With r²SCAN, we obtain for orthorhombic Ge<sub>4</sub>Pd<sub>3</sub>Th<sub>2</sub> (Cmcm) a crystallographic density D<sub>x</sub> of 10.11 g/cc, a formation energy ΔE<sub>cp</sub> relative to the most competing phases of 7 meV atom⁻¹, a cohesive energy E<sub>c</sub> of 5.22 eV per atom and a density of states at the Fermi level of 0.38 per eV per atom.
Calculations on hexagonal BaMg<sub>5</sub> (P6/mmm) with a learned potential, on slabs that it relaxed and DFT didn't yield an area-weighted surface energy of the Wulff shape (MLIP-relaxed slabs, no DFT relaxation) of 0.71 J/m^2, a relative area of the predominant {hkl} family on the equilibrium crystal shape (ECS), from MLIP-optimized slabs without DFT reoptimization of 33 %, a flatness of the Wulff polyhedron based on surface slabs relaxed only with a machine-learned force field of 1, a Wulff shape elongation (MLIP-relaxed slabs, no DFT relaxation) of 1.1 and an ECS sphericity from MLFF-relaxed slabs without DFT relaxation of 0.97.
With r2SCAN, from the optical spectrum, we obtain for trigonal Cu<sub>15</sub>Li<sub>13</sub>Mg<sub>8</sub>Sb<sub>4</sub> (P-3m1) an intraband plasma frequency of 3.43 eV.
Calculations on triclinic CaF<sub>6</sub>Po (P1) with r²SCAN yield a net magnetization of 0.00 Bohr magnetons per atom.
Calculations on rhombohedral Al<sub>2</sub>Li<sub>3</sub> (R-3m) with rev-vdW-DF2 yield an enthalpy of formation of -0.20 eV per atom.
With r²SCAN, we obtain for rhombohedral Cu<sub>3</sub>NbSe<sub>3</sub>Te (R3m) a high-frequency dielectric constant ε<sub>∞</sub> (r2SCAN) of 7.46.
Calculations on orthorhombic BaP<sub>2</sub>Pt (Cmcm) with r2SCAN+rVV10 yield a V/N of 23.6 Å3/atom.
As measured, K3SnTe3 (P21/c) has a volume of 40.08 Å³/atom (diffraction). With r2SCAN+rVV10, we obtain for K3SnTe3 (C2/m) a V/N of 39.7 Å3/atom.
Calculations on tetragonal B<sub>5</sub>CRb (P4mm) with GW (G₀W₀@r2SCAN) yield a calculated band-gap energy of 2.00 eV.
Calculations on orthorhombic B<sub>4</sub>BeZr (Cmmm) with r²SCAN yield a calculated band-gap energy of 0.00 eV.
Calculations on trigonal IrLiS<sub>2</sub> (P-3m1) (temperature: 300) with r²SCAN yield a four-phonon scattering fraction for heat-carrying modes at 300 K from the Boltzmann transport equation with r2SCAN of 9 % and a phonon mean free path at 50% cumulative lattice thermal conductivity at 300 K (BTE, r2SCAN) of 40.8 nm.
Calculations on monoclinic thallium antimony disulfide (Pm) with r²SCAN yield an electron effective mass for density of states calculations of 0.39 m_e, an effective electron mass m<sub>n</sub>* in the direction of lowest mass of 0.26 m_e, a maximum directional electron effective mass of 0.74 m_e, a CB to CB+1 separation ΔE at the CBM k-point of 1.21 eV, a hole density-of-states effective mass of 0.53 m_e and a lowest hole effective mass in any crystal direction of 0.31 m_e.
Calculations on orthorhombic Cs<sub>2</sub>S<sub>2</sub>Te (Imm2) with r²SCAN yield a crystallographic density D<sub>x</sub> of 4.11 g/cc and a cohesive energy E<sub>c</sub> of 2.89 eV per atom.
Calculations on tetragonal Br<sub>3</sub>ClF<sub>2</sub>Rb<sub>2</sub> (P4mm) with HSE06 yield a calculated band-gap energy of 3.22 eV.
Calculations on Na3PO4 (Pnma) with r2SCAN+rVV10 yield a net magnetization of 0.00 Bohr magnetons per atom.
Calculations on hexagonal ordered Ba<sub>0.5</sub>Ca<sub>0.5</sub>As (P-62m) (temperature: 300) with Boltzmann equation in PET-MAD, on a structure that the potential relaxed and DFT didn't yield a relative weight of the Wigner coherence term in κ<sub>lat</sub> at 300 K (BTE with an ML interatomic potential) of 8 %, a four-phonon scattering fraction for heat-carrying phonons at 300 K (BTE, MLIP) of 6 % and a mean free path above which phonons carry half of the heat at 300 K (Boltzmann transport, machine-learned potential) of 27.7 nm.